DFT results

Q: What does r²SCAN-L give for manganese in #166 (at 10 GPa)?
A: The volume per atom is 10.3 Å3/atom.
Measurements on Mn (I-43m) at ambient pressure find a volume of 12.20 Å³/atom (diffraction).

Task: estimate the HISS result for Cd₆SSe₇Zn₂ in #156 (+4.5% biaxial strain in the (0001) plane).
Answer: volume per atom 28.0 Å3/atom

Task: estimate the r²SCAN+rVV10 result for MgAg2SiTe4 in I-4.
Answer: volume per atom 30.7 Å3/atom

Q: What does r2SCAN meta-GGA give for AlB3P2As2 in P3m1?
A: The volume per atom is 14.6 Å3/atom.

Q: What does DFT (PBEsol) give for AsCa₂Na₂P in #115?
A: The volume per atom is 26.1 Å3/atom.

Q: What does DFT (PBEsol) give for MoW₄Zr in #216?
A: The volume per atom is 17.3 Å3/atom.

Q: What does MACE-MPA-0 (machine-learned potential) give for CuSn₂ in #58 (remark: doubtful: it relaxed to a cell whose proportions differ from the given one's by over 8%)?
A: The volume per atom is 23.3 Å3/atom.

Q: What does BLYP give for In₃Pd₂ in #164 (-1.2% uniaxial strain along [0001])?
A: The volume per atom is 22.8 Å3/atom.

Task: estimate the PET-OMAD-S (machine-learned potential) result for Ag₂Al₂La in #139 (remark: doubtful: it relaxed to a cell whose proportions differ from the given one's by over 8%).
Answer: volume per atom 20.7 Å3/atom

Task: estimate the PET-MAD-S 1.6 (machine-learned potential) result for KNaCd2Bi2 in P4mm.
Answer: volume per atom 31.4 Å3/atom

Task: estimate the PET-OMAD-S (machine-learned potential) result for Cd₂Se₃Zn in #156.
Answer: volume per atom 26.2 Å3/atom

Q: What does r2SCAN meta-GGA give for AlMg₃Y₃Zn₂ in #189?
A: The volume per atom is 23.1 Å3/atom.

Task: estimate the HSE12s result for CdSSb₄Tl₄ in #160.
Answer: volume per atom 34.8 Å3/atom

Task: estimate the DFT (PBEsol) result for Ba₂NPtZn in #123.
Answer: volume per atom 24.9 Å3/atom

Task: estimate the optPBE-vdW result for Al3Rh3NiPd2Zn3 in Imm2.
Answer: volume per atom 13.8 Å3/atom

Q: What does r2SCAN meta-GGA give for Br₂CsF₂Rb in #107?
A: The volume per atom is 29.0 Å3/atom.

Task: estimate the PET-OMat-S (machine-learned potential) result for Y2CoNiSe6 in R-3.
Answer: volume per atom 20.0 Å3/atom

Q: What does TM give for GaPd₄ in #65?
A: The volume per atom is 15.6 Å3/atom.

Q: What does DFT (PBEsol) give for Ga₂In₃P₃Sb₂ in #160?
A: The volume per atom is 26.6 Å3/atom.

Q: What does DFT (PBEsol) give for C₃In₅N in #186?
A: The volume per atom is 16.5 Å3/atom.

Q: What does r2SCAN meta-GGA give for LuNaPo₂ in #166 (+2.4% uniaxial strain along [11-20])?
A: The volume per atom is 33.5 Å3/atom.

Task: estimate the HSE06 hybrid DFT result for MnPt5 in Cmmm (+1% biaxial strain in the (010) plane).
Answer: volume per atom 15.2 Å3/atom

Task: estimate the r²SCAN+SOC result for Hf₂N₄Ti₃ in #164.
Answer: volume per atom 11.5 Å3/atom

Task: estimate the MACE-MPA-0 (machine-learned potential) result for Cd₆S₅Se in #164.
Answer: volume per atom 21.3 Å3/atom

Task: estimate the HSE06 hybrid DFT result for Br₄Cl₄CsFr₃ in #38.
Answer: volume per atom 45.7 Å3/atom

Q: What does r2SCAN meta-GGA give for Pb3HgSTe3 in Pm?
A: The volume per atom is 37.9 Å3/atom.

Task: estimate the DFT (PBEsol) result for Ba₂Zn₃ in #164.
Answer: volume per atom 31.1 Å3/atom

Q: What does r2SCAN meta-GGA give for ScMn2Si2 in I4/mmm (remark: doubtful)?
A: The volume per atom is 14.7 Å3/atom.

Q: What does HSE06+D3 give for W2S3Se in Pm?
A: The volume per atom is 18.6 Å3/atom.

Task: estimate the DFT (PBEsol) result for NbZr in #129.
Answer: volume per atom 19.8 Å3/atom

Q: What does r2SCAN meta-GGA give for cubic cadmium sulphide in #216?
A: The volume per atom is 25.4 Å3/atom.
In experiments on it, the volume is 24.81 Å³/atom (diffraction).

Q: What does HISS give for GeSiTi₂Zr₂ in #99 (-1% biaxial strain in the (001) plane)?
A: The volume per atom is 17.5 Å3/atom.